According to r2SCAN+D3(BJ), HfSn3S6Se2 (P3m1) (biaxial ε_∥ = +3%, (10-10) plane) has an energy relative to the unstrained cell of 9.894 meV/atom and a mean in-plane stress, positive in tension of 2.136 GPa.
At the r2SCAN meta-GGA level, Hf2RuNiBi2 (I-42d) shows an elastic Debye temperature of 269.7 K.
At the r2SCAN meta-GGA level, Pb7S3SeTe3 (R3m) shows a volume of 30 Å³ per atom.
According to DFT-LDA, VW3 (Immm) (-2.4% biaxial strain in the (010) plane) has a density of states within about 0.2 eV of the Fermi level of 0.423 states/eV per atom and a mean Fermi velocity of 7.097 10⁵ m/s.
At the HSEsol+SOC level, TaSe2 (Fmm2) (biaxial ε_∥ = +2%, (010) plane) shows a density of states within about 0.2 eV of the Fermi level of 0.503 states/eV per atom and a mean Fermi velocity of 3.710 10⁵ m/s.
At the r2SCAN meta-GGA level, Ni12AlSb3 (P4/mmm) shows a volume of 12 Å³ per atom.
At the r2SCAN meta-GGA level, V2Pt3 (Immm) (under biaxial strain of +3% in the (100) plane, other dimensions fixed) shows a mean distance to the nearest neighbour of 2.703 Å, a shortest distance from Pt to its first shell of neighbours of 2.701 Å and a longest distance from Pt to its first shell of neighbours of 2.872 Å.
At the HSE06 hybrid DFT level, CsSrCO3F (P-6m2) shows a mean electron effective mass of 0.52 electron masses.
At the r2SCAN meta-GGA level, Rh3NiGa2 (P-3m1) shows a formation energy of -0.5 eV per atom.
According to GGA-PBEsol, MgNi4Ga3 (R-3m) has a volume of 12 Å³ per atom.
According to v2-sregTM, Hf3S2Se2Te2 (P3m1) (+5.4% shear strain between [1-100] and [0001]) has a density of states within about 0.2 eV of the Fermi level of 0.192 states/eV per atom.
At the r2SCAN meta-GGA level, Li6PO5I (F-43m) (biaxial ε_∥ = +3%, (001) plane) shows an energy relative to the unstrained cell of 6.808 meV/atom and a mean in-plane stress, positive in tension of 3.460 GPa.
At the GGA-PBEsol level, AgPtCu2 (P2/c) (+2% biaxial strain in the (001) plane, other dimensions held) shows a density of states within about 0.2 eV of the Fermi level of 0.390 states/eV per atom, an energy relative to the unstrained cell of 12.05 meV/atom and a mean in-plane stress, positive in tension of 6.854 GPa.
At the GGA-PBEsol level, HfZr2VN4 (C2) (non-spin-polarized) shows a calculated band gap of 0.0 eV.
According to r2SCAN meta-GGA, Zr5CrN6 (C2/m) (remark: not the ground state) has a density of states within about 0.4 eV of the Fermi level of 0.320 states/eV per atom, a spin polarisation near the Fermi level of 8.13 % and a largest spin moment on one atom of 2.476 μB.
At the SOGGA11 level, TiHf2NbO8 (C222) shows a net magnetic moment of 0.0 μB per atom.
According to PBEsol+U, BaNpO3 (Pm-3m) (remark: doubtful) has a bulk modulus of 118 GPa.
According to GGA-PBEsol, TmNiGe (P63/mmc) has a spin polarisation near the Fermi level of -78.36 % and a largest spin moment on one atom of 1.423 μB.
At the MEAM (force field) level, Pd3Al (I4/mmm) shows an energy relative to the Pm-3m structure of -41.63 meV/atom.
According to GGA-PBEsol, Cd3LaZr2 (P4/mmm) (remark: without LO-TO splitting) has a highest zone-center phonon frequency of 166 cm⁻¹.
At the BEEF-vdW level, Ti2CoMg (F-43m) (remark: doubtful) shows a lowest optical phonon at the zone centre (negative if imaginary) of 122.2 cm⁻¹.
According to GGA-PBEsol, In2MoWN6 (R3) has a volume of 12 Å³ per atom.
At the HSE06+D3 level, rhombohedral S (R-3) shows an onset of strong absorption (10 per μm) of 4.350 eV, a reflectance at 589 nm of 13.80 %, a refractive index at 589 nm of 2.182, an extinction coefficient at 589 nm of 0.000, a refractive index at 193 nm of 2.030 and an extinction coefficient at 193 nm of 0.927. In experiments on S (amorphous), the refractive index is 1.998 (at 589 nm, 298 K).
According to r2SCAN meta-GGA, RuIrNi4Si6 (Pmm2) has an elastic Debye temperature of 521.7 K.
At the SOGGA level, Zr4LiC2Bi (P-6m2) shows a reflectance at 589 nm of 45.97 %, a refractive index at 589 nm of 2.392, an extinction coefficient at 589 nm of 2.491, a refractive index at 193 nm of 1.568 and an extinction coefficient at 193 nm of 2.120.
According to MS0, UAsTe (P4/nmm) (biaxial ε_∥ = +1.5%, (001) plane) has a volume of 25 Å³ per atom. As measured, unstrained UAsTe (P4/nmm) has a volume of 25.36 Å³/atom (diffraction).
According to MVS, TaMoMn (Imma) has a net magnetic moment of 0.7 μB per atom.
At the r2SCAN meta-GGA level, Sc2HfZr2Co2 (P1) (+2% [100] uniaxial strain, lateral dimensions fixed) (remark: doubtful: the average over energy may be far from the value at the Fermi level itself, and can even change the other way) shows a density of states within about 0.4 eV of the Fermi level of 1.086 states/eV per atom.
At the ωB97X level, Sn3Br4I2 (P-3m1) (biaxial ε_∥ = +1%, (0001) plane) shows a calculated smallest direct gap of 6.515 eV.
At the rVV10 level, C2N2Se (Cmce) (at 4 GPa) (remark: without LO-TO splitting) shows a highest zone-center phonon frequency of 2205 cm⁻¹.
At the r2SCAN meta-GGA level, Ca2RuRhO6 (C2/m) shows a mean distance from the Rh site to its 6 nearest neighbours of 2.023 Å.
At the PET-OMAD-S (machine-learned potential) level, Cd3Zn2Se5 (I-4m2) shows a volume of 26 Å³ per atom.